Within PBE+D3(BJ), a 2D form of CdCl₂ (cadmium chloride) (#166) (4 layers) is found to have a CBM depth below vacuum of 4.36 eV.
Within PBE+D3, orthorhombic magnesium silicon nitride(100) surface (#33) (10.6 Å film) (remark: doubtful: it includes the strain energy of another functional's geometry) is found to have a surface energy σ of 2.33 J m-2.
Within PBE, CoAgSrAs₂(100) surface (#129) (6.5 Å film) is found to have a surface energy σ of 0.82 J m-2.
Within PET-MAD-S 1.6 (machine-learned potential), Ga₃Y(0001) surface (#194) (6.8 Å film) is found to have a surface energy σ of 0.94 J m-2.
Within rVV10, the (001) surface of Pd (Fm-3m) (9.7 Å film) is found to have a near-Fermi-level density of states (DOS, window half-width ≈ 0.2 eV) of 2.059 states/eV per atom.
Within MACE-MPA-0+D3(BJ) (machine-learned potential), SnZn₂Mg₂SiO₈ (#44) is found to have a formation enthalpy of -2.29 eV per atom.
Within RPBE+D3, ordered AlP₀.₅As₀.₅ (#8) (remark: doubtful: it includes the strain energy of another functional's geometry) is found to have a formation enthalpy of -0.56 eV per atom.
AuPt(11-20) surface (#187) (9.7 Å film) was studied in PBEsol, where its surface energy σ equals 1.63 J m-2.
Within PBE+D3(BJ), Si at the Sb position (next to 3 Al and 1 Ga) in AlGa₂AsSb₂ (#156) (1 in 8) (remark: doubtful: it includes the strain energy of another functional's geometry) is found to have a ΔE_sub of 0.74 eV.
Within PET-MAD-S 1.6 (machine-learned potential), PbSrCs₂F₆ (#225) is found to have a GH of 19.03 GPa, an E_VRH of 49.79 GPa, a max. Γ phonon freq. (computed cell) of 426.9 cm⁻¹, a Poisson's ratio (Hill) of 0.308, a longitudinal sound speed in the polycrystalline material of 3.679 km/s and a transverse elastic wave velocity in the polycrystal of 1.936 km/s.
fluorite-type strontium fluoride(110) surface (8.2 Å film) was studied in HSE06@PBE, where its calculated direct band gap equals 7.498 eV.
Within RPBE, a film, in (100) orientation, of WTaGe₂Si₂ (about 8 Å thick (on the ordered crystal's own axes)) is found to have a workfunction of 4.23 eV.
A film, in (110) orientation, of PbInTe₂ (about 13 Å thick ({100} on the underlying cubic axes), with Ge for the outermost Pb) was studied in PBE (remark: doubtful), where its near-Fermi-level density of states (DOS, window half-width ≈ 0.2 eV) equals 0.373 states/eV per atom.
Within MS2, ScBi₂SbSe₂Te₄ (#6) is found to have a direction-averaged hole mass mh (harmonic mean) of 0.188 m₀.
TaNbW2Se7Te (Cm) was studied in PBE+D3(BJ), where its calculated Eg equals 0.00 eV.
Within PBEsol, a (110) slab of GaP (gallium phosphide) (17.3 Å film) is found to have an E_vac − E_VBM of 5.29 eV. Experiment gives it an ionisation energy of 6.01 eV ((110) face).